Calculated properties

When chalcopyrite copper gallium telluride (+3% uniaxial deformation along [100], cell otherwise fixed) is calculated with HSE, the calculated band gap is 1.2 eV. As measured, unstrained CuGaTe2 (chalcopyrite, I-42d) has a band gap of 1.23 eV. We ran GGA-PBEsol on rhombohedral calcium hexafluoroplumbate (CaPbF6) in #148 (remark: doubtful: it relaxed to a cell whose proportions differ from the given one's by over 8%) and found that its B0 is 7 GPa. When monoclinic ZnSrBaO2Br2 in #8 is calculated with optB86b-vdW, the conduction-band effective mass is 0.37 m_0. When hexagonal lithium fluoride (LiF) in #194 is calculated with r²SCAN, the cell volume per atom is 9 Å^3/atom. Measurements on LiF (Fm-3m) find a volume of 8.17 Å³/atom (diffraction). We ran HSE on rhombohedral Zn4PbS2Se3 in #160 (keeping the HgZn4S2Se3 lattice) (remark: without LO-TO splitting) and found that its ω_max(Γ) is 363 cm⁻¹. When rhombohedral AuYTe2 in #166 is calculated with LDA, the cell volume per atom is 34 Å^3/atom. When hexagonal Al2CuRu in #186 is calculated with MACE-MPA-0 (machine-learned potential), the B0 is 127 GPa. When trigonal barium disilicide (+0.75% biaxial strain parallel to (0001)) is calculated with r²SCAN, the phonon-limited basal-plane resistivity at 300 K is 28.17 micro-ohm cm, the c-axis ρe-ph at 300 K is 51.60 micro-ohm cm, the electron-phonon interaction constant lambda is 0.361 and the electron mean free path at 300 K is 8.769 nm. We ran HSE03 on WNbSi4 in P4/nmm and found that its DOS within ~0.4 eV of EF is 0.197 states/eV per atom. We ran HSE on LaBiAl2O6 in R3 (+1% biaxial strain in the (0001) plane) and found that its calculated smallest valence-to-conduction band gap at the same k-point is 4.653 eV. When orthorhombic Hg2ZnAu6Pt3 in #35 is calculated with HSE, the calculated band gap is 0.0 eV. When hexagonal GaZnIr in #189 is calculated with r²SCAN, the formation energy from the elements is -0.3 eV/atom. When beta-magnesium silicide (under uniaxial strain of +1.2% in the [001] direction) is calculated with PET-OMAD-S (machine-learned potential), the lowest Γ-point phonon frequency excluding acoustic modes (imaginary reported as negative) is 246.0 cm⁻¹. We ran r²SCAN on hexagonal Sn5C in #187 and found that its DOS within ~0.4 eV of EF is 0.308 states/eV per atom. When tetragonal Cu2ZrSc in #99 is calculated with GGA-PBEsol, the Debye characteristic temperature from elastic data is 345.2 K. When Sn2Ge3S2Se3 in R3m (-2.25% uniaxial strain along [0001]) is calculated with HSEsol, the calculated band gap is 0.4 eV. We ran r²SCAN on MgZn4S3Te2 in Imm2 and found that its unit-cell parameter a is 4.055 angstrom, its lattice parameter b is 4.085 angstrom, its c-axis length is 28.58 angstrom, its ρ is 4.471 g cm⁻³, its average nearest-neighbor distance is 2.436 angstrom and its minimum distance from Te to its nearest neighbors is 2.597 angstrom. When rhombohedral ordered In0.5Ga0.5P0.5As0.5 in #160 (-1.5% biaxial strain parallel to (0001)) is calculated with r²SCAN, the cell volume per atom is 24 Å^3/atom. When hexagonal Co3ScB2 in #191 (under uniaxial strain of +1% in the [11-20] direction) is calculated with r²SCAN, the lowest Γ-point phonon frequency excluding acoustic modes (imaginary reported as negative) is 160.8 cm⁻¹. When cubic Ni3W in #223 is calculated with PET-OMat-S (machine-learned potential), the isotropic shear modulus μ (Hill approximation) is 39.47 GPa, the Hill Young's modulus EH is 112.3 GPa, the elastic constant C11 is 459.9 GPa, the elastic constant C12 is 133.0 GPa, the elastic constant C44 is 6.10 GPa and the Poisson's ratio (Voigt–Reuss–Hill average) is 0.423. We ran PET-OMAD-S (machine-learned potential) on cubic InAgCdCa in #216 and found that its isotropic shear modulus μ (Hill approximation) is 17.73 GPa, its Hill Young's modulus EH is 47.86 GPa, its elastic constant C11 is 62.70 GPa, its elastic constant C12 is 48.41 GPa, its elastic constant C44 is 32.01 GPa and its Poisson's ratio (Voigt–Reuss–Hill average) is 0.350. When monoclinic CdAg2GeS3Se in #8 is calculated with HSE, the ρ is 4.972 g cm⁻³, the average nearest-neighbor distance is 2.373 angstrom, the unit-cell parameter a is 8.098 angstrom, the lattice parameter b is 7.988 angstrom, the c-axis length is 7.170 angstrom and the conventional unit cell angle β is 124.0 degrees. When tetragonal Zn3AuPd2 in #123 (+1% biaxial strain parallel to (001)) is calculated with HSE, the lowest Γ-point phonon frequency excluding acoustic modes (imaginary reported as negative) is 60.24 cm⁻¹. When Be2Zn4Se4STe in P1 is calculated with r²SCAN, the lowest Γ-point phonon frequency excluding acoustic modes (imaginary reported as negative) is 65.76 cm⁻¹, the mean electronic dielectric constant ε∞ is 6.221 and the orientationally averaged refractive index in the long-wavelength limit is 2.494. We ran r²SCAN on monoclinic Ba2N2H in #15 and found that its lowest Γ-point phonon frequency excluding acoustic modes (imaginary reported as negative) is 64.57 cm⁻¹. We ran GGA-PBEsol on tetragonal Zn4Nb3Hf in #139 and found that its lowest Γ-point phonon frequency excluding acoustic modes (imaginary reported as negative) is 32.59 cm⁻¹. We ran GGA-PBEsol on monoclinic ordered KTe0.5S1.5 in #9 (keeping the Ag2TeS3 lattice) and found that its calculated band gap is 1.1 eV. When monoclinic MgCa2Se3 in #9 is calculated with HSE, the calculated smallest valence-to-conduction band gap at the same k-point is 3.911 eV. When T′-phase lanthanum cuprate (-1.5% biaxial strain parallel to (100)) is calculated with GGA-PBEsol, the DOS within ~0.2 eV of EF is 0.161 states/eV per atom, the strain energy is 4.104 meV per atom and the avg. in-plane stress (+ = tension) is -3.243 GPa. We ran r2SCAN+D3(BJ) on rhombohedral Ta2CTe2 in #166 (keeping the Ta2CSe2 lattice) (remark: without LO-TO splitting) and found that its ω_max(Γ) is 620 cm⁻¹. We ran LDA on RbBC in P63/mmc (remark: doubtful: it includes the strain energy of another functional's geometry) and found that its formation energy from the elements is 0.3 eV/atom. When monoclinic GaBiS3 in #11 is calculated with LDA (remark: doubtful: it includes the strain energy of another functional's geometry), the formation energy from the elements is -0.5 eV/atom.